First-principles data

Crystal & Space group & System & experimental value & Method & Remark & Result \\
\hline
Cr2PbGeO6 & P4mm & - & - & DFT (PBE) & doubtful: it includes the strain energy of another functional's geometry & formation energy -1.51 eV/atom \\
WS3 & Pm-3m & +4.5% biaxial strain in the (001) plane, other dimensions held & - & SevenNet-0 (machine-learned potential) & without LO-TO splitting & maximum zone-center phonon frequency (no LO-TO splitting) 209 cm-1 \\
MnLi8O6 & R-3 & - & - & PBE+U & - & lattice parameter along the a axis 5.372 Å; unit-cell edge length c 14.87 Å \\
ordered GaP0.4As0.6 & I-4m2 & -0.8% biaxial strain in the (001) plane & - & DFT (LDA) & - & ε⊥ (normal to the (001) plane) 0.727 % \\
ZrHfSe2Te2 & - & 2D sheet & - & DFT (PBE) & doubtful & workfunction 4.78 eV \\
WSe2 & - & 2D sheet, +1% biaxial strain in its plane & - & GFN1-xTB (tight binding) & - & E_strain 2.371 meV per atom; mean in-plane stress (σxx + σyy)/2 (negative in compression) 1.187 N/m \\
MoWGe2Si2 & Cmmm & - & - & DFT (LDA) & - & density of states within about 0.2 eV of the Fermi energy 0.178 states/eV per atom \\
MoW2NbSe8 & Pmm2 & - & - & GFN1-xTB (tight binding) & doubtful: the average over energy may be far from the value at the Fermi level itself, and can even change the other way & density of states within about 0.4 eV of the Fermi energy 0.307 states/eV per atom \\
InMo3Se3 & P6_3/m & - & - & DFT (LDA) & - & formation energy -0.44 eV/atom \\
Mn7Pd4Cu17 & P4mm & - & - & DFT (PBE) & - & lattice parameter along the a axis 3.807 Å; unit-cell edge length c 25.49 Å \\
NbYLa2O7 & Ama2 & - & - & HSE06@PBE & - & theoretical smallest direct gap 4.920 eV \\
AlGaIn2N4 & P3m1 & +1% biaxial strain in the (0001) plane, other dimensions held & - & MS2 & - & hole effective mass (harmonic mean over directions) 0.266 m_0 \\
Fe2B2O5 & P-1 & - & - & PBE+U & - & cell volume per atom 10.5 Å³/atom \\
ordered SnS0.5Se0.5 & R-3m & - & - & MACE-MPA-0 (machine-learned potential) & - & B0 51 GPa \\
Ag2NaSbTe4 & I-42m & - & - & DFT (PBEsol) & - & lattice parameter along the a axis 6.823 Å; unit-cell edge length c 11.72 Å; mass per unit volume 5.302 g/cm³; ⟨dNN⟩ 2.785 Å \\
ordered Ge0.1875Si0.8125 & Cm & +2% uniaxial strain along [100] & - & DFT (PBE) & - & me* 0.31 m_0 \\
ordered Mg0.5Zn0.5O & P-4m2 & - & Mg0.5Zn0.5O (alloy, P63mc): band gap 4.5 eV (film) & HSE06@PBE & - & theoretical smallest direct gap 3.605 eV \\
GaAl3N4 & P-43m & +1% biaxial strain in the (001) plane & - & DFT (PBE) & - & softest optical mode frequency at q = 0 (negative if unstable) 240.5 cm-1; orientationally averaged electronic relative permittivity εr,∞ 4.943 \\
CaBaPI & Pmm2 & - & - & DFT (PBE) & doubtful & hole effective mass (harmonic mean over directions) 1.126 m_0 \\
Zn4SbB3O10 & Cm & +1% uniaxial strain along [100] & - & DFT (PBE) & - & theoretical band gap 2.31 eV \\
Bi5SbSeTe8 & - & sheet, -2% biaxial strain in its plane & - & revPBE+D3(BJ) & - & me* 0.11 m_0 \\
CsCl-type ZnAu & - & +2% biaxial strain in the (001) plane & - & PET-MAD-S 1.6 (machine-learned potential) & - & E_strain 0.835 meV per atom; mean in-plane stress (negative in compression) 0.444 GPa \\
In2Sc2AlN5 & R3m & - & - & PET-OMAD-S+D3(BJ) (machine-learned potential) & - & stiffness matrix element C44 102.5 GPa; Poisson's ratio (Hill) 0.266; longitudinal sound velocity vl (polycrystalline) 7.638 km s⁻¹; S-wave velocity of the polycrystalline material 4.314 km s⁻¹; θD from elastic constants 644.6 K \\
ordered ZrS1.75Se0.25 & P3m1 & - & - & PBE+D3(BJ) & - & mass per unit volume 4.183 g/cm³; ⟨dNN⟩ 2.567 Å; lattice parameter along the a axis 3.647 Å; unit-cell edge length c 23.03 Å; ⟨d⟩ from the Zr site to its 6 NNs 2.573 Å \\
CuCrS2 & R-3m & -1% uniaxial strain along [0001] & - & DFT (PBEsol) & - & me* 0.66 m_0 \\
Pb4Sn3S5Se2 & R3m & - & - & LAK & doubtful: it includes the strain energy of another functional's geometry & formation energy -0.58 eV/atom \\
Ir3Ru4 & P3m1 & -0.75% uniaxial strain along [11-20] & - & DFT (PBEsol) & - & lattice parameter along the a axis 2.706 Å; unit-cell edge length c 30.16 Å; mass per unit volume 17.11 g/cm³; ⟨dNN⟩ 2.633 Å; minimum first-shell distance around Ir 2.642 Å; longest Ir bond length in the first coordination shell 2.727 Å \\
BAlP2 & P-4m2 & - & - & hybrid DFT (HSE06) & - & theoretical smallest direct gap 1.550 eV \\
CdPtSeTe & P4/mmm & - & - & SCAN & - & theoretical band gap 0.00 eV \\
AlRuBi2O6 & R-3 & - & - & MACE-MPA-0 (machine-learned potential) & - & softest optical mode frequency at q = 0 (negative if unstable) 87.14 cm-1 \\
FeNi3 & R-3m & at 6 GPa & FeNi3 (Cu3Au type, Pm-3m) at ambient pressure: saturation moment per atom 1.2 μB (ordered, approximate) & DFT (r2SCAN) & - & total magnetic moment per atom 1.19 μB/atom \\
ordered ZnTe0.5S0.5 & P4/mmm & - & - & DFT (PBEsol) & - & cell volume per atom 19.5 Å³/atom \\